First-principles data

S1 Se1 Zn2 (Pmn2_1) by Stillinger-Weber (force field) -> volume 21 Å³ per atom
A15 Ta3Sb by PET-OMAD-S (machine-learned potential) -> volume 18 Å³ per atom [measured: volume = 18.24 Å³/atom (diffraction)]
Na2 S3 Sb2 Te1 (Cm) by PET-OMat-S (machine-learned potential) -> volume 27 Å³ per atom
Ag1 Cu1 Sn1 (I4/mmm) by PBEsol -> volume 18 Å³ per atom
Bi2 Fe1 O6 Sc1 (R3), 1 + 1 superlattice by AM05 -> volume 13 Å³ per atom
B2 caesium iodide by PET-OMat-S (machine-learned potential) -> volume 51 Å³ per atom [measured: volume = 47.62 Å³/atom (diffraction)]
Mo1 Ru6 W1 (P-6m2) by SevenNet-0 (machine-learned potential) -> volume 14 Å³ per atom
Ge1 Pt1 Si1 Ti1 (Pm), 1 + 1 superlattice by optB88-vdW -> volume 17 Å³ per atom
BaSrCd4As4 (P-3m1), 2 + 2 superlattice by MACE-MPA-0 (machine-learned potential) -> volume 27 Å³ per atom
S1 Se1 Sn2 (Pmn2_1) by rVV10 -> volume 27 Å³ per atom
Al1 Fe2 W1 (Fm-3m) by PBEsol -> volume 12 Å³ per atom
Cd2 K2 P1 Sb1 (P3m1) by PBE -> volume 36 Å³ per atom